Calculated properties

PBEsol predicts that InAl3PAs3 [P3m1] has a Debye characteristic temperature from elastic data of 346.1 K.
HSE06 predicts that Ag4SnSiS2Te4 [Cm] (+1.2% uniaxial strain along [010]) has a calculated smallest direct gap of 1.099 eV, an energy difference ΔE with respect to the unstrained lattice of 0.715 meV/atom and a stress along the uniaxial loading direction (positive for tension) of 0.393 GPa.
LDA gives rhombohedral perovskite lanthanum chromium oxide (remark: doubtful: the result may have an error that comes from the set-up or the analysis) a maximum local spin moment of 2.151 Bohr magnetons. Experiment gives LaCrO3 (Pnma) an ordered moment of 2.49 μB (powder, for Cr, neutron diffraction).
r2SCAN predicts that monoclinic YInC₃N₆ [No. 8] has a calculated density of 3.978 g cm⁻³, an average nearest-neighbor distance ⟨d_NN⟩ of 1.406 angstrom, a cell parameter a of 14.03 angstrom, a b-axis length of 3.670 angstrom, a length of lattice vector c of 5.255 angstrom and a lattice parameter β (conventional cell) of 92.63 °.
PBEsol predicts that monoclinic ordered ScZrSe₁.₅S₁.₅ [No. 6] has a ΔE_f of -1.65 eV per atom.
PBEsol predicts that In3NAsSb [Cm] (Cm order with 56% unlike pairs) has a calculated density of 6.148 g cm⁻³, an average nearest-neighbor distance ⟨d_NN⟩ of 2.388 angstrom, a cell parameter a of 21.97 angstrom, a b-axis length of 4.052 angstrom, a length of lattice vector c of 7.078 angstrom and a lattice parameter β (conventional cell) of 107.9 °.
SevenNet-0 (machine-learned potential) predicts that cubic TaMoNiAl [No. 216] has a G_Hill of 31.94 GPa, an isotropic Young's modulus in the Voigt–Reuss–Hill (VRH) scheme of 90.96 GPa, an elastic constant C11 of 222.6 GPa, an elastic constant C12 of 187.4 GPa, an elastic constant C44 of 47.55 GPa and a VRH Poisson's ratio of 0.424.
HSE06 gives rhombohedral Cd₅Mg₂Te₇ [No. 160] a calculated smallest direct gap of 1.861 eV.
PBEsol predicts that hexagonal aluminium (Al) [No. 191] has a N(E) within ~0.2 eV of E_F of 0.420 states/eV per atom, an average electron speed at the Fermi level of 14.57 10⁵ m/s, an elastic constant C11 of 101.6 GPa, an elastic constant C12 of 75.62 GPa, an elastic constant C13 of 38.07 GPa and an elastic constant C33 of 140.9 GPa.
r²SCAN+rVV10 predicts that trigonal TaSn₂PtTe₈ [No. 156] has a N(E) within ~0.4 eV of E_F of 0.493 states/eV per atom.
r2SCAN gives monoclinic ordered Mg₃Pd₄Sb₀.₅As₀.₅ [No. 10] (biaxial ε_∥ = +1%, (001) plane) a N(E) within ~0.4 eV of E_F of 0.320 states/eV per atom, an energy difference ΔE with respect to the unstrained lattice of 2.099 meV/atom and an average in-plane stress (tensile positive) of 2.083 GPa.
MACE-MPA-0 (machine-learned potential) predicts that cubic UNiCu₄ [No. 216] has a bulk modulus K of 128 GPa.
r2SCAN predicts that rhombohedral Al₇Sb₅As₂ [No. 160] (biaxial ε_∥ = -1%, (0001) plane) has a m_e* of 0.22 mₑ.
PBEsol+D3(BJ) predicts that chalcopyrite copper aluminum sulfide [No. 122] (shear strain of +6.75% between the [100] and [001] directions) has a calculated smallest direct gap of 1.945 eV. Measurements on unstrained CuAlS2 (chalcopyrite, I-42d) find a band gap of 3.5 eV (direct).
SOGGA gives hexagonal platinum monosulfide (PtS) [No. 186] (remark: doubtful: it relaxed to a cell whose proportions differ from the given one's by over 8%) a N(E) within ~0.2 eV of E_F of 0.601 states/eV per atom, an average electron speed at the Fermi level of 4.423 10⁵ m/s and a total energy with respect to the P42/mmc structure of 420.9 meV/atom.
EAM (force field) gives cubic Ta₇Fe [No. 229] a longitudinal sound velocity v_l (polycrystalline) of 4.012 km/s, a polycrystalline transverse sound velocity of 1.898 km/s and a Debye characteristic temperature from elastic data of 247.2 K.
MS-PBEl predicts that monoclinic Pd₄Ag₅ [No. 12] has a ΔE_f of -0.03 eV per atom.
GLLB-SC gives β-lead monoxide [No. 57] a m_e* of 0.42 mₑ.
HSE06@PBE predicts that trigonal ordered Ga₀.₅Al₀.₅Se₀.₇₅S₀.₂₅ [No. 156] (under 4 GPa pressure) has a calculated smallest direct gap of 2.394 eV.
WC gives tetragonal AgCu₂PSe₄ [No. 121] a mean atomic volume of 21.4 A^3/atom.
PBEsol+DMFT predicts that trigonal VW₃S₃Se₅ [No. 156] has a largest paramagnetic-state d-shell local moment at long times of 0.547 Bohr magnetons, a largest instantaneous d-shell magnetic moment of 1.866 Bohr magnetons and a mass enhancement factor of 1.481.
HSE06 gives hexagonal Cr₂ZnN [No. 194] an elastic constant C33 of 340.3 GPa, an elastic constant C44 of 121.7 GPa, a VRH Poisson's ratio of 0.236, a longitudinal sound velocity v_l (polycrystalline) of 7.088 km/s, a polycrystalline transverse sound velocity of 4.167 km/s and a Debye characteristic temperature from elastic data of 625.9 K.
PBEsol predicts that orthorhombic ordered AlP₀.₅As₀.₅ [No. 31] (+2.4% strain applied along the [010] axis) (remark: without LO-TO splitting) has a maximum zone-center phonon frequency (no LO-TO splitting) of 432 1/cm.
PBEsol predicts that PbZnS2 [R-3m] (at 1.5 GPa) has a mean atomic volume of 19.9 A^3/atom.